First-principles data

## Ag3Pt (space group Pm-3m), on the lattice of Ag3In
PET-OMat-S (machine-learned potential) results
shear modulus (Hill average): 20.73 GPa
Young's modulus (Hill average): 55.69 GPa
elastic constant C11: 77.49 GPa
elastic constant C12: 50.24 GPa
elastic constant C44: 27.45 GPa
Poisson's ratio (Hill average): 0.344

## Ag2PbBiI (space group P3m1)
rev-vdW-DF2 results
shear modulus (Hill average): 5.40 GPa
Young's modulus (Hill average): 15.31 GPa
elastic constant C11: 43.12 GPa
elastic constant C12: 27.51 GPa
elastic constant C13: 26.03 GPa
elastic constant C33: 39.75 GPa

## rubidium auride (space group Pm-3m), same cell size and shape as CsAu
LDA results
shear modulus (Hill average): 8.01 GPa
Young's modulus (Hill average): 19.91 GPa
elastic constant C11: 20.83 GPa
elastic constant C12: 8.92 GPa
elastic constant C44: 9.77 GPa
Poisson's ratio (Hill average): 0.242

## HfCrSb2 (space group P-3m1)
SevenNet-l3i5 (machine-learned potential) results
remark: not the ground state
shear modulus (Hill average): 30.85 GPa
Young's modulus (Hill average): 79.61 GPa
elastic constant C11: 93.29 GPa
elastic constant C12: 54.68 GPa
elastic constant C13: 49.81 GPa
elastic constant C33: 78.15 GPa

## cubic perovskite AgMgF3
PBEsol results
shear modulus (Hill average): 39.43 GPa
Young's modulus (Hill average): 103.0 GPa
elastic constant C11: 160.7 GPa
elastic constant C12: 52.40 GPa
elastic constant C44: 31.82 GPa

## InGaNAs (space group P3m1)
SevenNet-0 (machine-learned potential) results
shear modulus (Hill average): 23.46 GPa
Young's modulus (Hill average): 62.82 GPa
elastic constant C11: 100.7 GPa
elastic constant C12: 52.24 GPa
elastic constant C13: 44.32 GPa
elastic constant C33: 102.1 GPa

## ordered Sn0.25Si0.75 (space group P-4m2)
revTPSS results
shear modulus (Hill average): 45.92 GPa
Young's modulus (Hill average): 114.5 GPa
elastic constant C11: 144.2 GPa
elastic constant C12: 29.05 GPa
elastic constant C13: 52.20 GPa
elastic constant C33: 122.2 GPa

## TaMoN2 (space group P3m1)
PET-OMAD-S (machine-learned potential) results
shear modulus (Hill average): 207.5 GPa
Young's modulus (Hill average): 515.1 GPa
elastic constant C11: 556.7 GPa
elastic constant C12: 203.6 GPa
elastic constant C13: 192.1 GPa
elastic constant C33: 711.6 GPa

## ordered Mg0.5Cd0.5Ga2O4 (space group F-43m)
GFN1-xTB (tight binding) results
shear modulus (Hill average): 31.04 GPa
Young's modulus (Hill average): 83.73 GPa
elastic constant C11: 114.8 GPa
elastic constant C12: 80.97 GPa
elastic constant C44: 46.53 GPa
Poisson's ratio (Hill average): 0.349

## cubic zinc-blende aluminium nitride, same cell size and shape as GaN
r2SCAN results
shear modulus (Hill average): 124.6 GPa
Young's modulus (Hill average): 290.5 GPa
elastic constant C11: 247.0 GPa
elastic constant C12: 93.54 GPa
elastic constant C44: 172.5 GPa
experiment: unstrained AlN (P63mc): shear modulus = 126 GPa (ceramic, hot-pressed); unstrained AlN (phase not stated): Young's modulus = 310 GPa (ceramic, liquid-phase sintered)

## Fe2CoNi2 (space group R-3m)
EAM (force field) results
shear modulus (Hill average): 54.40 GPa
Young's modulus (Hill average): 145.9 GPa
elastic constant C11: 271.1 GPa
elastic constant C12: 110.0 GPa
elastic constant C13: 78.48 GPa
elastic constant C33: 298.3 GPa

## Cs2PtH6 (space group Fm-3m)
vdW-DF results
shear modulus (Hill average): 5.54 GPa
Young's modulus (Hill average): 14.69 GPa
elastic constant C11: 21.55 GPa
elastic constant C12: 10.25 GPa
elastic constant C44: 5.47 GPa

## Sc3AlSi (space group Pm-3m)
LDA results
shear modulus (Hill average): 42.92 GPa
Young's modulus (Hill average): 106.5 GPa
elastic constant C11: 188.6 GPa
elastic constant C12: 8.23 GPa
elastic constant C44: 24.78 GPa
Poisson's ratio (Hill average): 0.240

## fluorite-type PtSn2 (space group Fm-3m)
PET-OMat-S (machine-learned potential) results
shear modulus (Hill average): 4.79 GPa
Young's modulus (Hill average): 14.12 GPa
elastic constant C11: 115.7 GPa
elastic constant C12: 80.66 GPa
elastic constant C44: 1.17 GPa
Poisson's ratio (Hill average): 0.474

## low cristobalite (silicon dioxide)
AM05 results
shear modulus (Hill average): 43.28 GPa
Young's modulus (Hill average): 75.19 GPa
elastic constant C11: 69.00 GPa
elastic constant C12: 2.89 GPa
elastic constant C13: -2.46 GPa
elastic constant C33: 48.44 GPa
experiment: shear modulus = 39.1 GPa (single crystal, Brillouin scattering), Young's modulus = 65.2 GPa (low cristobalite), C11 = 59.4 GPa (single crystal, Brillouin scattering), C12 = 3.8 GPa (Brillouin scattering), C13 = -4.4 GPa (single crystal, Brillouin scattering), C33 = 42.4 GPa (Brillouin scattering)

## HgS (space group F-43m), on the lattice of HgSe
r2SCAN results
shear modulus (Hill average): 16.99 GPa
Young's modulus (Hill average): 42.79 GPa
elastic constant C11: 43.35 GPa
elastic constant C12: 22.71 GPa
elastic constant C44: 23.73 GPa
Poisson's ratio (Hill average): 0.259
experiment: unstrained HgS (cubic, F-43m): C11 = 81.3 GPa, C12 = 62.2 GPa; unstrained HgS (β, F-43m): C44 = 26.4 GPa (300 K)

## cadmium(II) oxide (space group Fm-3m)
PBEsol results
shear modulus (Hill average): 48.30 GPa
Young's modulus (Hill average): 130.6 GPa
Poisson's ratio (Hill average): 0.352
longitudinal speed of sound in a polycrystal: 5.082 km/s
transverse speed of sound in a polycrystal: 2.430 km/s
elastic Debye temperature: 345.7 K
experiment: Debye temperature = 255 K (NaCl type, 298 K, diffraction, X-ray Debye-Waller factors)

## Hg3SeTe2 (space group P3m1)
Stillinger-Weber (force field) results
shear modulus (Hill average): 15.52 GPa
Young's modulus (Hill average): 41.76 GPa
elastic constant C11: 67.93 GPa
elastic constant C12: 35.06 GPa
elastic constant C13: 32.34 GPa
elastic constant C33: 70.14 GPa

## ordered In0.5Al0.5NO4 (space group C2)
SevenNet-l3i5 (machine-learned potential) results
shear modulus (Hill average): 16.72 GPa
Young's modulus (Hill average): 43.90 GPa

## Hf2Ti2VN5 (space group R3m)
SevenNet-0 (machine-learned potential) results
shear modulus (Hill average): 84.05 GPa
Young's modulus (Hill average): 227.3 GPa
elastic constant C11: 352.6 GPa
elastic constant C12: 188.5 GPa
elastic constant C13: 218.9 GPa
elastic constant C33: 354.4 GPa

## Hf3TiAl2C2 (space group P-3m1), P-3m1 order with 17% unlike pairs
PET-MAD-S 1.6 (machine-learned potential) results
shear modulus (Hill average): 113.2 GPa
Young's modulus (Hill average): 264.3 GPa
highest zone-centre vibration of the computed cell: 623.7 cm⁻¹
energy relative to the P3m1 order: -0.457 meV/atom
Poisson's ratio (Hill average): 0.168
longitudinal speed of sound in a polycrystal: 5.705 km/s

## Al5BP6 (space group Cm)
GFN1-xTB (tight binding) results
shear modulus (Hill average): 40.92 GPa
Young's modulus (Hill average): 104.1 GPa

## PtRu5 (space group P-3m1)
MACE-MPA-0 (machine-learned potential) results
shear modulus (Hill average): 184.9 GPa
Young's modulus (Hill average): 461.5 GPa
elastic constant C11: 603.2 GPa
elastic constant C12: 187.1 GPa
elastic constant C13: 144.5 GPa
elastic constant C33: 590.2 GPa

## LaSc2S4Br (space group P4/mmm)
r2SCAN results
shear modulus (Hill average): 16.81 GPa
Young's modulus (Hill average): 45.91 GPa
elastic constant C11: 92.87 GPa
elastic constant C12: 60.28 GPa
elastic constant C13: 34.41 GPa